{"compound": "WMoS2Se2", "space_group": "#6", "system": "(001)-plane biaxial strain: -0.5%", "method": "GFN1-xTB (tight binding)", "electron effective mass [m_e]": 0.79}
{"compound": "MgCd4O5", "space_group": "Cm", "system": "at 5 GPa", "method": "DFT (PBEsol)", "lattice constant a [Å]": 11.46, "lattice constant b [Å]": 3.421, "lattice constant c [Å]": 8.496, "density [g/cm³]": 6.335, "mean distance to the nearest neighbour [Å]": 2.070, "shortest distance from Mg to its first shell of neighbours [Å]": 1.940}
{"compound": "CdCl2", "space_group": "R-3m", "system": "+1% biaxial strain in the (0001) plane", "method": "PBE+D3(BJ)", "volume [Å³/atom]": 25.3, "expt.": "unstrained CdCl2 (R-3m): volume 24.94 Å³/atom (diffraction)"}
{"compound": "Sn4S2SeTe", "space_group": "#6", "system": "(001)-plane biaxial strain: -1%", "method": "HSE06@PBE", "theoretical smallest direct gap [eV]": 1.098}
{"compound": "PbSiS4", "space_group": "#82", "method": "DFT (PBEsol)", "lowest optical phonon at the zone centre (negative if imaginary) [cm⁻¹]": 74.03}
{"compound": "TaNbP2", "space_group": "Imm2", "system": "+1% uniaxial strain along [100]", "method": "DFT (PBE)", "remark": "doubtful: the k-mesh, or the interpolation on it, may be too coarse; without LO-TO splitting", "highest zone-center phonon [cm-1]": 392}
{"compound": "InGaN2", "space_group": "#156", "method": "vdW-DF", "remark": "without LO-TO splitting", "highest zone-center phonon [cm-1]": 587}
{"compound": "TaNb3C4", "space_group": "#65", "system": "with the lattice vectors of TaNb3N4", "method": "DFT (PBE)", "mean distance to the nearest neighbour [Å]": 2.206, "mean distance from the C site to its 6 nearest neighbours [Å]": 2.210}